Calculated properties

| Formula | Symmetry | System | Theory | Remark | Result | experiment |
|---|---|---|---|---|---|---|
| MoSSe | P-6m2 | Cl substituting for Se, 1 in 8 | r2SCAN+rVV10 | - | calculated widest band gap in the vicinity of the Fermi level 0.767 eV; calculated highest occupied to lowest unoccupied eigenvalue gap 0.000 eV | MoSSe (P3m1): optical gap 1.68 eV (film, 1 layer, photoluminescence) |
| (100)-oriented RuNiAl₃ surface | I4mm, #107 | film 10.7 angstroms in thickness | DFT-PBEsol | - | E_surf 2.5 J/m2 | - |
| SnO | Pmn21 | sheet, 1 layer | PBE+D3(BJ) | - | cleavage energy E_cl 0.4 J/m2 | - |
| (100)-oriented LaCuOSe surface | P4/nmm, #129 | film 6.0 angstroms in thickness | PBE+U+D3 | doubtful: it includes the strain energy of another functional's geometry | E_surf 1.2 J/m2 | - |
| NiAs-type ZrTe | P63/mmc | (10-10) surface, 12.8 Å film | DFT-PBEsol | - | E_surf 1.0 J/m2 | - |
| Si₃HfO₈ | Pmmm, #47 | - | DFT-PBEsol | - | average volume per atom 9 Å3/atom | - |
| MnFe2Ni3 | P2/m | (001) surface, 18.2 Å film | MEAM (force field) | - | E_surf 1.9 J/m2 | - |
| Zn2SO | P4/mmm | (110) surface, 9.5 Å film | DFT-r2SCAN | doubtful: it includes the strain energy of another functional's geometry | E_surf -0.1 J/m2 | - |
| Mn3Pt | P63/mmc | - | DFT (LDA) | - | average volume per atom 11 Å3/atom | Mn3Pt (Pm-3m): volume 14.08 Å³/atom (diffraction) |
| SrCd | - | thin film exposing the (110) face, ~11 Å thick, outermost Sr replaced by La | r2SCAN+rVV10 | - | work function Φ 3.2 eV | - |
| Ta₂W₂CN₃ | P3m1, #156 | Se(N) (next to 6 W), on 1 of 12 sublattice sites | DFT-r2SCAN | - | DOS near E_F (about ±0.4 eV) 0.262 states/eV per atom | - |
| TiGeO₄ | P6₃mc, #186 | - | DFT-PBEsol | - | calculated density 2.256 g/cm3; mean nearest-neighbour (NN) spacing 1.748 Å; lattice constant a 5.771 Å; c lattice constant 9.416 Å; average distance between Ti and its 4 nearest neighbours 1.795 Å; average distance between Ge and its 4 nearest neighbours 1.738 Å | - |
| quartz (SiO₂) | P3₁21, #152 | (0001) face, film 9.1 angstroms in thickness | DFT-PBEsol | - | E_surf 2.4 J/m2 | SiO2 (quartz, P3121): mean surface energy 0.78 J/m² (powder) |
| (11-20)-oriented InGa₄Sb₅ surface | R3m, #160 | film 6.6 angstroms in thickness | RPBE | - | ionisation energy 4.4 eV | - |
| Sb4Se3S3 | - | sheet | DFT-PBEsol | doubtful: the cell and its end members may not have kept one structure | mixing enthalpy ΔH_mix with respect to Sb₂S₃ and Sb₂Se₃ in the same 2D structure 6.666 meV/atom | - |
| In2Ga2Se3S | - | sheet | PBEsol+D3 | doubtful: it includes the strain energy of another functional's geometry | E_f -0.5 eV atom⁻¹ | - |